{"compound": "Sr3HfGeO7", "space_group": "I4mm", "method": "r2SCAN", "formation energy per atom [eV atom⁻¹]": -3.10}
{"compound": "CaRuO4", "space_group": "I41/amd", "system": "(001) biaxial strain, ε = -3%", "method": "PBEsol", "net magnetization [Bohr magnetons per atom]": 0.00}
{"compound": "NaGaTe2", "space_group": "P-4m2", "method": "HSE06", "computed min. direct gap [eV]": 1.210, "median optical excitation energy [eV]": 5.348}
{"compound": "Hf2Pt2GaBi", "space_group": "P-4m2", "method": "vdW-DF3-opt1", "V/N [Å^3/atom]": 20.8}
{"compound": "MgGe2", "space_group": "R-3m", "method": "PET-OMat-S (machine-learned potential)", "B_0 [GPa]": 48}
{"compound": "SrPdCu4", "space_group": "P-6m2", "method": "PET-MAD-S 1.6 (machine-learned potential)", "lowest Γ-point phonon frequency excluding acoustic modes (imaginary reported as negative) [cm⁻¹]": 80.74}
{"compound": "Pb2Se3", "space_group": "C2/c", "system": "in the unit cell of Pb2Te3", "method": "HSE06", "computed energy gap [eV]": 1.20}
{"compound": "AuVS2", "space_group": "R-3m", "method": "WC", "V/N [Å^3/atom]": 16.4, "measured": "AuVS2 (P63/mmc): volume = 16.49 Å³/atom (diffraction)"}